First-principles data

SiO2 (I-4) by r²SCAN -> theoretical energy gap 6.3 eV [expt.: SiO2 (quartz, P3121): band gap = 9.0 eV (approximate)]
monoclinic aluminum chloride (C2/m), nanosheet, 4 layers by LDA -> E_vac − E_VBM 7.9 eV
rhombohedral ordered Sn0.5Ge0.5S0.5Se0.5(11-20) surface (R3m), 8.0 Å film by PET-OMat-S (machine-learned potential) -> E_surf 0.2 J m⁻²
BeZnSe2 (P3m1), (11-20) surface, 3.9 Å film by PET-OMat-S (machine-learned potential) -> E_surf 0.2 J m⁻²
trigonal ordered HgS0.5Se0.5 (P3m1) by PBEsol -> bulk elastic modulus 56 GPa
orthorhombic TaW(100) surface (Cmmm), 8.1 Å film by PBE -> work function Φ 4.0 eV
hexagonal rubidium graphite(10-10) surface (P6/mmm), 8.6 Å film by PBE -> DOS within ~0.2 eV of EF 0.482 states/eV per atom
orthorhombic Ta2NbSi6 (C222), neutral tantalum vacancy, 36-atom cell by RPBE -> DOS within ~0.4 eV of EF 0.295 states/eV per atom
cubic europium selenide (Fm-3m) by PBEsol -> volume 26 A^3/atom [expt.: volume = 29.66 Å³/atom (diffraction)]
orthorhombic lanthanum aluminate (Imma), neutral lanthanum vacancy, 40-atom cell by PBEsol -> average outward displacement of the defect's nearest neighbors 0.094 Å, max. displacement of host atoms 0.337 Å
trigonal NbTiAl10 (P312) by PBE -> DOS within ~0.4 eV of EF 0.603 states/eV per atom
orthorhombic TiGeSi (F222), substitutional zinc on the germanium site, 1 in 12 by PBE -> ΔE_sub 0.6 eV
CaF2 (Fm-3m) by PBE+D3 -> volume 14 A^3/atom [expt.: volume = 13.58 Å³/atom (diffraction)]
monoclinic Si4GeC3 (Cm) by PBE -> unit cell dimension a 12.39 Å, b lattice parameter 3.218 Å, lattice parameter c 5.806 Å
monoclinic ordered Sb2Se0.5Te2.5(010) surface (Cm), 8.5 Å film by PBE -> mean nearest-neighbour (NN) spacing 2.769 Å, slab thickness d between the centres of the outermost atoms 9.241 Å, shortest interatomic distance 2.584 Å
Sb2SeTe2 (Cm), Si substituting for Sb (site 2 of 4), 25% Si by rev-vdW-DF2 -> unit cell dimension a 20.11 Å, b lattice parameter 4.109 Å, lattice parameter c 7.127 Å, average nearest-neighbor distance at the 6-coordinate dopant site 2.832 Å, relative change in volume per atom -5.267 %